Computed values

When orthorhombic YBi2 in Cmce, #64 is calculated with PW91 (remark: doubtful: it includes the strain energy of another functional's geometry), the formation energy is -0.57 eV per atom.
When orthorhombic Zr2V3W4Mo in Cmm2, #35 (+3% uniaxial strain parallel to [010]) is calculated with MACE-MPA-0 (machine-learned potential), the energy difference ΔE with respect to the unstrained lattice is 10.22 meV/atom and the uniaxial tensile stress (negative in compression) is 6.813 GPa.
We ran CHGNet 0.3.0 (machine-learned potential) on isoferroplatinum (FePt3) (remark: not the ground state) and found that its V/N is 14.7 Å^3/atom. Measurements on it find a volume of 14.42 Å³/atom (diffraction).
When W in Im-3m is calculated with r²SCAN, the ρ_calc is 19.11 g/cm³, the average nearest-neighbor distance is 2.748 Å, the a-axis length is 3.173 Å and the minimum W–neighbor distance d_min is 2.748 Å. Experimentally, W (Im-3m) has a density of 19.2 g/cm³ (bcc) and a = 3.16 Å (bcc, pyrolytic deposit).
When orthorhombic Fe2PtNi5 in Pmm2, #25 (+3% uniaxial strain parallel to [001]) is calculated with vdW-DF-C09, the theoretical VBM–CBM gap is 0.00 eV.
When rhombohedral calcium titanium oxide (CaTiO3) in R3m, #160 is calculated with WC, the orientationally averaged effective hole mass (harmonic average) is 1.277 m0.
We ran PET-OMat-S (machine-learned potential) on trigonal AlBN2 in P3m1, #156 (+3% (0001) biaxial strain) and found that its V/N is 8.7 Å^3/atom.
When rhombohedral K4PtNi in R-3m, #166 (+1% uniaxial strain parallel to [1-100]) is calculated with PET-OMat-S (machine-learned potential), the energy difference ΔE with respect to the unstrained lattice is 0.095 meV/atom and the uniaxial tensile stress (negative in compression) is 0.076 GPa.